AlNaP$_3$Sr$_2$ (C2/m, monoclinic) was studied in DFT-r2SCAN, where its total magnetic moment per atom equals 0.00 μ_B/atom.

thortveitite-type O$_7$Si$_2$Y$_2$ was studied in AFQMC on cohesion (with the RPA's size correction), where its AFQMC cohesive energy equals 6.96 eV atom⁻¹ and its relative correlation contribution to the cohesive energy equals 28 %.

P$_2$Th (Pnma, orthorhombic) was studied in DFT-r2SCAN, where its computed band-gap energy equals 0.00 eV.

CeLaN$_2$ (R$\bar{3}$m, rhombohedral) was studied in DFT-r2SCAN, where its mass per unit volume equals 7.35 g/cm3, its formation energy with respect to competing phases equals -4 meV atom⁻¹, its cohesive energy (E$_{coh}$) equals 5.99 eV atom⁻¹ and its DOS(E$_F$) equals 0.57 per eV per atom.

Within DFT-r2SCAN, VMn2B4 (Immm) is found to have a total magnetic moment per atom of 0.65 μ_B/atom.

MgS$_7$Y$_4$ (Cm, monoclinic) was studied in DFT-HSE06, where its computed band-gap energy equals 1.80 eV.

Ba$_2$O$_6$TeZn (Fm$\bar{3}$m, cubic) was studied in diffusion Monte Carlo on cohesion (with LDA's fixed nodes), where its E$_{coh}$ (DMC) equals 4.36 eV atom⁻¹.

Within DFT-r2SCAN, BeBi$_2$Ti$_4$ (I4/mcm, tetragonal) is found to have a bulk elastic modulus of 83 GPa.

Ni$_5$O$_6$(131) surface (C2/m, monoclinic) was studied in DFT-r2SCAN, where its γ$_{surf}$ equals 1.06 J m⁻².

Within DFT-r2SCAN, FePd$_4$(001) surface (I4/m, tetragonal) is found to have a γ$_{surf}$ of 1.75 J m⁻².

PrSn$_2$ (Cmmm, orthorhombic) was studied in r2SCAN+rVV10, where its mass per unit volume equals 7.46 g/cm3, its formation energy with respect to competing phases equals -1 meV atom⁻¹ and its DOS(E$_F$) equals 0.43 per eV per atom.

Within DFT-r2SCAN, CuGa$_2$Li$_6$(12$\bar{3}$2) surface (R$\bar{3}$m, rhombohedral) (remark: perhaps lowered by a distortion) is found to have a γ$_{surf}$ of 0.64 J m⁻².

Within DFT-r2SCAN, CdZn$_2$Zr$_2$ (P4/mbm, tetragonal) is found to have a ΔH$_f$ of -0.29 eV atom⁻¹.

O$_4$SZn (Pnma, orthorhombic) was studied in AFQMC on the volume (with the RPA's size correction and r2SCAN's curve), where its AFQMC bulk modulus equals 77.4 GPa and its V$_{AFQMC}$ equals 11.42 Å³/atom. In the lab, it shows a volume of 11.55 Å³/atom (diffraction).

Within G0W0 with spin-orbit coupling, double perovskite Ba$_2$O$_6$SbSc is found to have a computed band-gap energy of 6.07 eV. Experimentally, it has a band gap of 4.2 eV (powder, diffuse reflectance).

Within DFT-HSE06, K$_2$LiSb (Cmcm, orthorhombic) is found to have a computed lowest direct bandgap of 1.62 eV.

Within derived from r2SCAN and from the RPA on formation and cohesion (on r2SCAN's orbitals), CaGe$_2$La (Amm2, orthorhombic) is found to have a random-phase approximation energy of formation relative to the DFT value of 0.091 eV atom⁻¹.

LiRh (P-6m2) was studied in DFT-r2SCAN, where its atomic volume equals 13.2 Å³/atom.

BCo$_6$Si$_2$(20$\bar{2}$1) surface (P$\bar{6}$2m, hexagonal) was studied in DFT-r2SCAN, where its γ$_{surf}$ equals 2.35 J m⁻².

BaGeSe3 (Cmce) was studied in GW (G₀W₀@HSE06), where its computed band-gap energy equals 2.29 eV.

Within DFT-r2SCAN, Al$_3$SiY$_2$ (P6/mmm, hexagonal) (ISPIN = 1) is found to have a G-modulus of 59 GPa and a Young's modulus of elasticity of 142 GPa.

cubic perovskite BaO$_3$Sn(100) surface was studied in DFT-r2SCAN, where its γ$_{surf}$ equals 1.21 J m⁻².

Fe$_6$Ga$_6$Zr (Immm, orthorhombic) was studied in DFT-r2SCAN, where its ΔH$_f$ equals -0.27 eV atom⁻¹.

Within DFT-r2SCAN, Fe3NiN (Pm-3m) is found to have a mass per unit volume of 7.47 g/cm3, a formation energy with respect to competing phases of 57 meV atom⁻¹, a cohesive energy (E$_{coh}$) of 4.74 eV atom⁻¹ and a DOS(E$_F$) of 0.73 per eV per atom.